Calculated properties

PbMgF₆ (R3̄); r2SCAN+rVV10; volume per atom 13.1 A^3/atom [measured: volume 13.88 Å³/atom (diffraction)]
Nb₂Au (I4/mmm); r²SCAN; enthalpy of formation 0.03 eV/atom